Computed values

PdCuNiSn (F-43m), at 5 GPa by SCAN → volume 13.8 Å³/atom
rubidium hexafluoroplatinate(IV) (Rb2PtF6) (P-3m1), applied [11-20]–[1-100] shear of +0.75% by GGA-PBE → static dielectric constant 7.5
WMoN2 (P-6m2) by LAK → density of states within about 0.2 eV of the Fermi level 0.437 states/eV per atom
wurtzite CdS (P63mc), -0.75% biaxial strain in the (0001) plane by Stillinger-Weber (force field) → energy relative to the unstrained cell 1.220 meV/atom, mean in-plane stress, positive in tension -1.059 GPa
hexagonal-diamond germanium by GGA-PBEsol → lowest optical phonon at the zone centre (negative if imaginary) 47.69 cm⁻¹
PbO, sheet, -3% uniaxial strain in its plane, at right angles to a shortest lattice vector by rSCAN → electron affinity 1.91 eV
α-quartz silicon dioxide (P3221) by CHGNet 0.3.0 (machine-learned potential) → elastic Debye temperature 542.2 K; vs experiment: Debye temperature 570 K (α-quartz, 298 K, from elastic constants)
YSc2In3N6 (C2/m), under biaxial strain of +1.5% in the (010) plane, other dimensions fixed by GGA-PBEsol → mean distance to the nearest neighbour 2.286 Å, shortest distance from Y to its first shell of neighbours 2.341 Å, longest distance from Y to its first shell of neighbours 2.423 Å
Ge2SSe (Pmn21), -1.5% [100] uniaxial strain by rev-vdW-DF2 → lattice constant a 3.735 Å, lattice constant b 10.82 Å, lattice constant c 4.413 Å, density 4.770 g/cm³, mean distance to the nearest neighbour 2.510 Å, shortest distance from S to its first shell of neighbours 2.450 Å
SnSi3C4 (P3m1), (0001) plane strained biaxially by +0.75% by GGA-PBE → lattice constant a 3.241 Å, lattice constant c 10.60 Å, density 4.325 g/cm³, mean distance to the nearest neighbour 1.921 Å, shortest distance from Si to its first shell of neighbours 1.862 Å, longest distance from Si to its first shell of neighbours 1.969 Å
sphalerite (zinc(II) sulfide), applied [001]–[110] shear of +1.2% by GGA-PBEsol → lowest optical phonon at the zone centre (negative if imaginary) 277.8 cm⁻¹, mean electronic relative permittivity 6.096, long-wavelength refractive index (mean over directions) 2.469; vs experiment: unstrained ZnS (F-43m): refractive index 2.26 (infrared ATR material); unstrained ZnS (cubic, F-43m): electronic permittivity 5.1 (298 K)
W2MoS3Se3, two-dimensional structure, in-plane strain: +3%, biaxial by GGA-PBEsol → hole mass (harmonic mean over directions) 1.424 m_e
SnSiO4 (P-421m) by GGA-PBE (remark: doubtful: it includes the strain energy of another functional's geometry) → formation energy -2.01 eV/atom
TeGeO4 (Cmmm) by GGA-PBE (remark: doubtful: it includes the strain energy of another functional's geometry) → formation energy -1.08 eV/atom
Cs2Sr2Cl3I3 (P-4m2) by GGA-PBE (remark: doubtful) → volume 46.2 Å³/atom
Al3SbAs2 (Imm2) by revPBE → lowest optical phonon at the zone centre (negative if imaginary) 78.41 cm⁻¹
Pb2HfTiO6 (Pmm2) by GGA-PBEsol → volume 13.4 Å³/atom
germanium(IV) nitride (Ge3N4) (I-43d) by HSE06@PBE → calculated smallest direct gap 3.032 eV
InAg3O2 (Cmme) by r²SCAN → density 7.035 g/cm³, mean distance to the nearest neighbour 2.109 Å, lattice constant a 6.184 Å, lattice constant b 8.016 Å, lattice constant c 8.959 Å, mean distance from the Ag site to its 2 nearest neighbours 2.083 Å
WO2Cl (P4/mmm), (001) plane strained biaxially by +1.6% by AM05 → calculated band gap 0.00 eV
AgMg2GaSe4 (Pmn21), under biaxial strain of +3.6% in the (010) plane, other dimensions fixed by GGA-PBEsol → mean electron effective mass 0.13 m_e
ScTl2P2As (P-6m2) by PBE+D3(BJ) → calculated band gap 0.00 eV
TiMo2Co2Si3 (Cmcm), at a pressure of 4 GPa by GGA-PBE → volume 13.1 Å³/atom
cubic BaTiO3 (Pm-3m), -2% biaxial strain in the (001) plane by GGA-PBE (remark: without LO-TO splitting) → highest zone-center phonon frequency 475 cm-1; vs experiment: unstrained BaTiO3 (P4mm): highest zone-centre phonon 515 cm⁻¹ (single crystal, Raman)